Calculated properties

Task: estimate the SevenNet-l3i5 (machine-learned potential) result for orthorhombic PdCoCu$_4$ (#47).
Answer: B$_0$ 194 GPa

Task: estimate the PBEsol+D3 result for CO$_2$ phase III.
Answer: formation enthalpy -1.20 eV atom⁻¹

Q: What does HSE06+D3 give for triclinic C$_4$H$_5$N$_3$O$_2$ (#1)?
A: The a is 4.000 Å, the lattice parameter b is 5.689 Å, the cell length c is 6.087 Å, the theoretical density is 1.577 g/cm3, the mean nearest-neighbour (NN) spacing is 1.169 Å and the shortest C–X distance (X in the first shell) is 1.079 Å.
Experiment gives it a = 3.898, b = 5.723, c = 6.267 Å (single crystal, 104.8 K, single-crystal X-ray diffraction, on the paper's own axes).

Q: What does HSE06 give for rhombohedral PbCO$_3$ (#155) (on the lattice of BaCO3)?
A: The mean nearest-neighbour (NN) spacing is 1.574 Å and the average of the 6 shortest interatomic distances from the Pb site is 2.692 Å.

Q: What does r2SCAN give for orthorhombic Fr$_3$RbCu$_4$ (#47) (on the lattice of Fr3RbAu4)?
A: The mean nearest-neighbour (NN) spacing is 3.660 Å and the mean first-shell distance at the Cu site is 3.871 Å.

Q: What does r2SCAN+D3(BJ) give for cubic Kr (#229) (at 2 GPa)?
A: The average volume per atom is 36.3 Å³ per atom.

Q: What does rVV10 give for Ru2Co2Ag (I4mm) (remark: doubtful: it includes the strain energy of another functional's geometry)?
A: The formation enthalpy is 0.35 eV atom⁻¹.

Task: estimate the PBEsol result for tetragonal Cs$_2$AgAuCl$_6$ (#139) (+2.4% uniaxial strain along [001], other dimensions held) (remark: doubtful).
Answer: average electronic part of the relative permittivity 8.989 and n$_{avg}$ (long-wavelength limit, mean over directions) 2.998

Task: estimate the HSE06 result for rhombohedral Ba$_2$BiBr (#166).
Answer: calculated electronic band gap 1.46 eV

Task: estimate the SevenNet-l3i5 (machine-learned potential) result for rhombohedral Zr$_4$C$_2$NO (#166).
Answer: average volume per atom 12.9 Å³ per atom

Q: What does HSEsol give for orthorhombic Ag$_2$FeSnS$_4$ (#42) (+2% biaxial strain in the (001) plane)?
A: The largest atomic spin magnetic moment is 3.433 μB.

Task: estimate the PBEsol+DMFT result for monoclinic Pt$_2$Pd$_2$Ni$_5$ (#12).
Answer: largest screened d-shell local moment in the paramagnetic phase 0.425 μB, largest instantaneous d-shell magnetic moment 1.057 μB and quasiparticle mass enhancement factor m*/m$_b$ 2.021

Task: estimate the WC result for monoclinic PdNi$_4$ (#12).
Answer: magnetization M 0.59 μB per atom

Q: What does PBEsol give for monoclinic TaW$_2$Mo$_8$ (#12)?
A: The Θ$_D$ (elastic) is 425.0 K.

Task: estimate the TPSS result for OsNiF6 (R-3).
Answer: magnetization M 0.50 μB per atom

Task: estimate the SevenNet-l3i5 (machine-learned potential) result for Rb2PbF2I4 (I4/mmm).
Answer: lowest ω$_{opt}$(Γ) (< 0 if imaginary) -28.60 cm^-1

Task: estimate the PBEsol result for tetragonal ordered Ta$_{0.5}$Nb$_{0.5}$Rh$_3$ (#123) (-3% biaxial strain in the (001) plane).
Answer: average volume per atom 13.8 Å³ per atom

Task: estimate the HSE06 result for cubic Cs$_2$NaGaBr$_6$ (#225).
Answer: calculated electronic band gap 2.72 eV

Q: What does HSE06+D3 give for rhombohedral As$_2$SSe$_2$ (#166) (+2.4% uniaxial strain along [11-20])?
A: The average electron effective mass is 0.15 mₑ.

Task: estimate the PBEsol+DMFT result for NaPb2Fe2N3 (C2/c).
Answer: largest screened d-shell local moment in the paramagnetic phase 0.300 μB, largest instantaneous d-shell magnetic moment 1.835 μB and quasiparticle mass enhancement factor m*/m$_b$ 1.337

Q: What does AM05 give for rhombohedral CaBi$_2$TiO$_6$ (#146) (at 8 GPa)?
A: The calculated minimum direct band gap is 2.991 eV.

Q: What does AM05 give for Cr3WTi2C6 (C2/m) (-4.5% uniaxial strain along [010])?
A: The near-Fermi-level density of states (DOS, window half-width ≈ 0.4 eV) is 0.648 states/eV per atom, the spin polarisation near the Fermi level is 29.44 % and the largest atomic spin magnetic moment is 1.044 μB.

Task: estimate the LDA (VWN) result for tetragonal Ni$_2$AuZn (#123).
Answer: magnetization M 0.00 μB per atom

Task: estimate the GLLB-SC result for tetragonal SrMoO$_4$ (at 4 GPa) (remark: doubtful).
Answer: hole eff. mass (directional harmonic avg.) 3.153 mₑ

Task: estimate the PET-OMAD-S (machine-learned potential) result for hexagonal YPd$_2$Al$_3$ (#191).
Answer: stiffness matrix element C44 65.80 GPa, ν$_{VRH}$ 0.258, polycrystalline longitudinal sound velocity 5.653 km s⁻¹, polycrystalline shear wave velocity 3.229 km s⁻¹ and Θ$_D$ (elastic) 413.9 K

Q: What does SevenNet-l3i5 (machine-learned potential) give for Mg2YPO6 (R3)?
A: The formation enthalpy is -2.56 eV atom⁻¹.

Q: What does PET-MAD-S 1.6 (machine-learned potential) give for HgSnAs2 (Cm)?
A: The lowest ω$_{opt}$(Γ) (< 0 if imaginary) is 36.37 cm^-1.

Task: estimate the HSE06 result for rhombohedral PbCd$_3$Te$_4$ (#160).
Answer: calculated electronic band gap 1.57 eV

Q: What does PET-OMat-S (machine-learned potential) give for Ni4Cu5Sn3 (P3m1)?
A: The average volume per atom is 13.7 Å³ per atom.

Task: estimate the GLLB-SC result for chalcopyrite AgAlS$_2$ (+3% shear strain between [110] and [001]) (remark: doubtful).
Answer: hole eff. mass (directional harmonic avg.) 0.978 mₑ

Q: What does r2SCAN give for AuAgCu6In4 (P3m1)?
A: The R(589 nm) is 66.77 %, the n(589 nm) is 2.432, the k (589 nm) is 4.183 and the k (193 nm) is 1.842.

Task: estimate the r2SCAN result for cubic BaSrBiSbO$_6$ (#216).
Answer: average volume per atom 15.5 Å³ per atom